PBEsol run on ScGaAlN3 [P3m1], on the lattice of ScInAlN3 finished: elastic constant C11 = 322.1 GPa, elastic constant C12 = 89.83 GPa, elastic constant C13 = 18.99 GPa, elastic constant C33 = 386.4 GPa
PBEsol run on Mo3ZrN4 [P-6m2] (remark: doubtful) finished: elastic constant C11 = 549.7 GPa
PBEsol run on Ru2GeTa [P4/mmm] (remark: doubtful: the cell is unstable against strain in DFT) finished: elastic constant C11 = 79.40 GPa, elastic constant C12 = 268.9 GPa, elastic constant C13 = 286.4 GPa, elastic constant C33 = 257.0 GPa, elastic constant C44 = 71.60 GPa
MACE-MPA-0 (machine-learned potential) run on W2RuAl5 [P4/mmm] finished: elastic constant C11 = 206.4 GPa, elastic constant C12 = 209.8 GPa, elastic constant C13 = 122.3 GPa, elastic constant C33 = 273.6 GPa, elastic constant C44 = 79.18 GPa
PBEsol run on VSi3 [I4/mmm] (remark: doubtful: the cell is unstable against strain in DFT) finished: elastic constant C11 = 70.57 GPa, elastic constant C12 = 280.8 GPa, elastic constant C13 = 88.22 GPa, elastic constant C33 = 245.3 GPa, elastic constant C44 = -43.66 GPa
PET-OMat-S (machine-learned potential) run on GaAl2AsN4 [I-42m] finished: elastic constant C11 = 200.9 GPa, elastic constant C12 = 120.4 GPa, elastic constant C13 = 125.2 GPa, elastic constant C33 = 207.1 GPa, elastic constant C44 = -619.0 GPa
EAM (force field) run on fluorite-type PtAl2 [Fm-3m] finished: elastic constant C11 = 132.5 GPa, elastic constant C12 = 112.3 GPa, elastic constant C44 = -22.01 GPa
PET-OMat-S (machine-learned potential) run on CuAl [P63/mmc], on the lattice of AgAl finished: elastic constant C11 = 29.26 GPa, elastic constant C12 = 45.42 GPa, elastic constant C13 = 12.39 GPa, elastic constant C33 = 84.57 GPa, elastic constant C44 = 19.80 GPa
PBEsol run on TaRuAgAl [I-4m2] (remark: doubtful: the cell is unstable against strain in DFT) finished: elastic constant C11 = 219.0 GPa, elastic constant C12 = 235.9 GPa, elastic constant C13 = 154.2 GPa, elastic constant C33 = 229.3 GPa, elastic constant C44 = 45.96 GPa
EAM (force field) run on TiCoCu2 [P4mm] (remark: doubtful: it relaxed to a cell whose proportions differ from the given one's by over 8%) finished: elastic constant C11 = 111.1 GPa, elastic constant C12 = 118.7 GPa, elastic constant C13 = 102.7 GPa, elastic constant C33 = 125.2 GPa, elastic constant C44 = 81.16 GPa
PBEsol run on TiMoC [R3m] (remark: doubtful: the cell is unstable against strain in DFT) finished: elastic constant C11 = 351.2 GPa, elastic constant C12 = 112.0 GPa, elastic constant C13 = 165.2 GPa, elastic constant C33 = 314.0 GPa, elastic constant C44 = -39.74 GPa
PET-OMAD-S (machine-learned potential) run on α2-Ti3Al finished: elastic constant C11 = -505.0 GPa, elastic constant C12 = 762.5 GPa, elastic constant C13 = 71.35 GPa, elastic constant C33 = 189.3 GPa, elastic constant C44 = 11.24 GPa; vs experiment: C11 = 176.2 GPa, C12 = 89 GPa (single crystal, rectangular parallelepiped resonance), C13 = 62.6 GPa (single crystal, rectangular parallelepiped resonance), C33 = 225.1 GPa (single crystal, rectangular parallelepiped resonance), C44 = 62.4 GPa